How well do first-principles methods describe Lu2Cu2O5 (Pna21)?

Volume. Calculations give 12.33 Å³/atom with r²SCAN+U+rVV10, 12.6 Å³/atom with HSE06, 12.48 Å³/atom with r²SCAN+U and 12.47 Å³/atom with r2SCAN. Experiment gives 12.50 Å³/atom (diffraction).